According to MACE-MPA-0 (machine-learned potential), ScCo3B2 [P6/mmm] (+1% uniaxial strain along [11-20]) has a lowest optical-branch frequency at the BZ center (negative for an imaginary mode) of 150.9 cm-1.
At the vdW-DF-cx+U level, half-Heusler ScPdSb [F-43m] shows a theoretical lowest direct band-gap energy E$_{dir}$ of 1.164 eV.
At the GGA-PBEsol level, PtPd$_6$Ag [Fm$\bar{3}$m] (lattice fixed to that of PtPd$_6$Cu) shows a theoretical VBM–CBM gap of 0.00 eV.
According to HSE12+SOC, TaNb$_3$C$_2$Sb$_2$ [P3m1] has a theoretical VBM–CBM gap of 0.00 eV.
At the r²SCAN level, KCN [Pmmn] shows a longest C–neighbour distance in the first coordination sphere of 1.169 Å.
According to GGA-PBEsol, Rb$_2$AgAuSe$_2$ [P$\bar{6}$m2] (remark: without LO-TO splitting) has a highest optical phonon frequency at Γ of 160 cm-1.
At the HSE level, MgSc$_2$O [R$\bar{3}$m] shows a lowest optical-branch frequency at the BZ center (negative for an imaginary mode) of 136.2 cm-1.
At the r²SCAN level, Ni2Ge [P63/mmc] (+1% biaxial strain in the (11-20) plane, other dimensions held) shows a DOS near E$_F$ (about ±0.2 eV) of 0.601 states/eV per atom, a strain energy of 2.974 meV atom⁻¹ and a mean in-plane stress σ$_∥$ (positive = tensile) of 3.894 GPa.
According to PBEsol+SOC, NbWSeTe3 [P3m1] has a DOS near E$_F$ (about ±0.2 eV) of 0.591 states/eV per atom.
According to vdW-DF, TaVPt6 [Cmmm] (+2.4% biaxial strain in the (001) plane) has a DOS near E$_F$ (about ±0.2 eV) of 0.635 states/eV per atom, a spin polarization near the Fermi level of 27.68 % and a largest local magnetic moment (spin contribution) of 1.247 μ_B.
According to r²SCAN, PtAg$_5$ [P4/mmm] has an ab-plane electron-phonon resistivity at 300 K of 2.763 μΩ·cm, a phonon contribution to the c-axis resistivity at 300 K of 3.304 μΩ·cm, an electron-phonon coupling strength λ of 0.154 and an electronic mean free path ℓ at 300 K of 37.00 nm.
According to r²SCAN, Ni3Al2Si [P4/mmm] has a lowest optical-branch frequency at the BZ center (negative for an imaginary mode) of 129.6 cm-1.
At the r²SCAN level, PtPdGe$_4$ [P4/mmm] (remark: without LO-TO splitting) shows a highest optical phonon frequency at Γ of 209 cm-1.
At the GGA-PBEsol level, zircon-type ScVO$_4$ [I4$_1$/amd] shows a theoretical lowest direct band-gap energy E$_{dir}$ of 2.579 eV. Measurements on it find an optical gap of 3.49 eV (77 K, lowest band of the luminescence excitation spectrum).
At the r²SCAN level, Y4GaN5 [Immm] shows a heat of formation of -1.51 eV atom⁻¹.
At the r²SCAN level, BiSbGeO$_5$ [Cm] (+1.6% axial strain in the [001] direction) shows a lowest optical-branch frequency at the BZ center (negative for an imaginary mode) of 17.18 cm-1, an average electronic part of the relative permittivity of 4.691 and a polarization-averaged long-wavelength refractive index of 2.166.
According to PET-MAD-S 1.6 (machine-learned potential), Sc$_4$Zn$_3$CdSn$_4$ [Imm2] has a heat of formation of -0.43 eV atom⁻¹.
At the r²SCAN level, ZnCN$_2$ [R$\bar{3}$m] shows a theoretical VBM–CBM gap of 2.51 eV. In the lab, ZnCN2 (I-42d) shows a band gap of 4.32 eV (indirect gap).
At the PBEsol0 level, BaCaAuSb [F-43m] shows a theoretical VBM–CBM gap of 1.35 eV.
At the HSE level, Ba$_2$Co$_3$S$_5$ [Cmmm] (remark: not the ground state; doubtful) shows a net spin moment of 0.73 μB per atom.
At the HISS level, L12 Ni$_3$Al ((110) in-plane biaxial strain of +1.2%) shows a theoretical VBM–CBM gap of 0.00 eV. Measurements on unstrained Ni3Al (Cu3Au type, Pm-3m) find a band gap of 0 eV (a metal, no gap).
According to WC, NaAgFeBr$_4$ [P2/m] (remark: doubtful: it includes the strain energy of another functional's geometry) has a heat of formation of -0.76 eV atom⁻¹.
According to GGA-PBEsol, ScPd$_2$Ga [P4/mmm] has a bulk modulus B of 141 GPa.
At the HSE level, NaRbTeSe [P3m1] shows a cell volume per atom of 38.0 Å3/atom.
At the r²SCAN level, HgZn$_7$Se$_8$ [P3m1] (remark: without LO-TO splitting) shows a highest optical phonon frequency at Γ of 244 cm-1.
According to r2SCAN+SOC, Sr$_2$LaCu [P4mm] has a cell volume per atom of 37.4 Å3/atom.
According to PBE0, LiScC [F$\bar{4}$3m] (+2% axial strain in the [111] direction) has a theoretical VBM–CBM gap of 2.32 eV.
According to GGA-PBEsol, Mg$_2$RuH$_6$ [Fm$\bar{3}$m] has a D$_{calc}$ of 3.649 g cm⁻³, an average nearest-neighbor distance of 1.819 Å, an a of 6.569 Å and an average of the 12 shortest interatomic distances from the Mg site of 2.323 Å.
According to r2SCAN+D3(BJ), TaSe$_2$ [P$\bar{6}$m2] ((0001) in-plane biaxial strain of -3%) has a cell volume per atom of 20.9 Å3/atom. In experiments on unstrained TaSe2 (P63/mmc), the volume is 21.67 Å³/atom (diffraction).
At the r2SCAN+D3(BJ) level, TaVWRu [P4mm] (-1.5% axial strain in the [110] direction) shows a cell volume per atom of 14.9 Å3/atom.
According to GGA-PBEsol, BaZrO$_3$ [I4/mcm] ((001) in-plane biaxial strain of +1.5%) has a strain energy of 6.063 meV atom⁻¹ and a mean in-plane stress σ$_∥$ (positive = tensile) of 4.388 GPa.
At the PET-MAD-S 1.6 (machine-learned potential) level, LaInTe2 [R3m] (-2% uniaxial strain along [11-20]) shows a cell volume per atom of 38.0 Å3/atom.